r²SCAN+rVV10 predicts that a (101)-oriented surface of tetragonal Mn5Ta4V (#123) (film 8.8 angstroms in thickness) has a density of states within about 0.2 eV of the Fermi level of 0.602 states/eV per atom. LDA (VWN) gives orthorhombic HfLa6Sc2 (#71) a density of states within about 0.4 eV of the Fermi level of 1.651 states/eV per atom. LDA predicts that tetragonal IrPt12Rh2 (#87) (remark: doubtful: it includes the strain energy of another functional's geometry) has an energy of mixing from RhPt4 and IrPt4 in the I4/m structure of -1.294 meV/atom. optB88-vdW gives a (001)-oriented surface of tetragonal Ag8Al (#139) (film 8.1 angstroms in thickness) (remark: doubtful: it includes the strain energy of another functional's geometry) a surface energy of 1.21 J/m2. optB88-vdW predicts that InGaAl3P5 (Imm2) (remark: doubtful) has an electron effective mass of 0.27 m_e. r²SCAN predicts that the (110) surface of ScNi2Ga (Fm-3m) (4.2 Å film) has a density of states within about 0.2 eV of the Fermi level of 0.614 states/eV per atom. vdW-DF-C09 predicts that a (010)-oriented surface of monoclinic BiO4Y (#15) (film 5.5 angstroms in thickness) has a calculated smallest direct gap of 1.536 eV. PBEsol predicts that tetragonal HfMn2Pt9 (#123) has an elastic constant C13 of 199.2 GPa, an elastic constant C33 of 348.4 GPa, an elastic constant C44 of 123.3 GPa, a largest spin moment on one atom of 3.796 μB and a Poisson's ratio (Hill average) of 0.323. HSE12 gives cubic I6Rb2Re (#225) (remark: not the ground state) an electron effective mass of 1.05 m_e. PBEsol gives a neutral Cu-on-Si antisite in SrCuGaSi2 (I-4m2) (25-atom cell, from the pure elements) a formation energy of -0.03 eV. r²SCAN gives a Cr-on-Zn substitution (CrZn) in stannite-type Cu2S4SnZn (site fraction 1/5) a substitution energy of 0.71 eV. r²SCAN predicts that the (100) surface of CaZn2AlSi (Imm2) (12.0 Å film) has a mean distance to the nearest neighbour of 2.601 Å, a distance between the film's outermost nuclei of 10.39 Å and a shortest distance between two atoms of 2.404 Å. HSE06 predicts that the (10-10) surface of Ti2Si (P63/mmc) (3.8 Å film) has a calculated band gap of 0.00 eV. LDA predicts that a (110)-oriented surface of CsCl-type CoSc (film 13.0 angstroms in thickness) (remark: doubtful) has a work function of 4.26 eV. Measurements on Ba5Nb4O15 (P-3m1) find a band gap of 3.91 eV (powder, diffuse reflectance onset). N12-SX predicts that hexagonal perovskite Ba5Nb4O15 has a calculated widest gap near the Fermi level of 4.400 eV and a calculated gap between filled and empty levels of 4.400 eV. r²SCAN+D3(BJ) predicts that an Ir substitutional (IrGe) in trigonal Ge (#164) (site fraction 1/36) has a calculated widest gap near the Fermi level of 0.216 eV and a calculated gap between filled and empty levels of 0.000 eV.